Simulation summary

crystal, symmetry, system, method, remark, result, lab value
CdNaSb, Pnma, -1.2% biaxial strain in the (100) plane, GGA-PBEsol, -, "energy relative to the unstrained cell 2.027 meV/atom; mean in-plane stress, positive in tension -1.069 GPa", -
Al9FeHg3Si5, P-62m, -, GGA-PBE, -, formation energy 0.06 eV/atom, -
M-yttrium orthotantalate, -, -, HSE06@PBE, -, computed smallest direct gap 6.114 eV, "optical gap = 5.0 eV (single crystal, absorption edge from Tauc plots of polarized transmittance)"
body-centered cubic elemental sodium, -, -, GGA-PBE, -, bulk modulus 8 GPa, bulk modulus = 6.4 GPa (bcc)
Ru9Rh, P-6m2, -, PET-OMat-S (machine-learned potential), -, shear modulus (Hill average) 166.6 GPa; Young's modulus (Hill average) 419.3 GPa; elastic constant C11 525.0 GPa; elastic constant C12 170.9 GPa; elastic constant C13 157.7 GPa; elastic constant C33 583.8 GPa, -
bcc nickel, -, -, r²SCAN, -, volume 10.6 Å³/atom, Ni (Fm-3m): volume = 10.94 Å³/atom (diffraction)
CrHf2N4Ti, P2/m, -, GGA-PBE, -, shortest distance from N to its first shell of neighbours 2.150 Å; longest distance from N to its first shell of neighbours 2.234 Å, -
NaSbSn, P4/nmm, -, WC, doubtful, density of states within about 0.2 eV of the Fermi level 0.388 states/eV per atom, -